Computed values

* Co2AlSi2 (#164): LDA DOS within ~0.4 eV of EF 0.329 states/eV per atom
* SnSiO4 (#65): MACE-MPA-0 (machine-learned potential) formation enthalpy -2.18 eV per atom
* Zn2Cd2SeTe3 (R3m), 2 + 2 superlattice: CAM-B3LYP (remark: doubtful: differences from other cells or methods may come from unequal k-meshes, smearings or other settings) E_onset (α = 10 μm⁻¹) 4.813 eV, reflectance at 589 nm 16.20 %, refractive index at 589 nm 2.347, extinction coefficient k at 589 nm 0.000, refractive index at 193 nm 3.455, extinction coefficient k at 193 nm 1.028
* Nb2SeS (Pmm2), 3 + 3 superlattice: PBEsol DOS within ~0.4 eV of EF 0.624 states/eV per atom
* LiTlBr2Cl2 (Cm), 1 + 1 superlattice: HSE06+D3(BJ) calculated electronic band gap 2.55 eV
* AgInTe2 (silver indium telluride) (#31): optB88-vdW mean atomic volume 36.1 Å^3/atom; vs expt.: AgInTe2 (I-42d): volume = 33.02 Å³/atom (diffraction)
* BaSrMg6Ag4 (Pmmm), 1 + 1 superlattice: PET-OMat-S (machine-learned potential) Hill-averaged shear modulus GH 16.60 GPa, Hill-averaged Young's modulus 43.20 GPa, Voigt-Reuss-Hill Poisson ratio ν_VRH 0.301, isotropic aggregate VP 3.655 km s⁻¹, transverse sound velocity vt of the polycrystalline aggregate 1.950 km s⁻¹, elastic Debye temperature θD 220.5 K
* Cu3AsSe2S2 (#111), 2 + 2 superlattice: r2SCAN mean atomic volume 19.8 Å^3/atom
* Mo2RuPtSi2 (#26), 1 + 1 superlattice: r2SCAN formation enthalpy -0.47 eV per atom
* Hf4AgHgN2 (#164), 2 + 2 superlattice: PBEsol formation enthalpy -1.02 eV per atom
* Rh2PtTi4 (#166): MS2 calculated electronic band gap 0.00 eV
* CuAuS2F2 (#10), 1 + 1 superlattice: r2SCAN+D3(BJ) formation enthalpy -0.62 eV per atom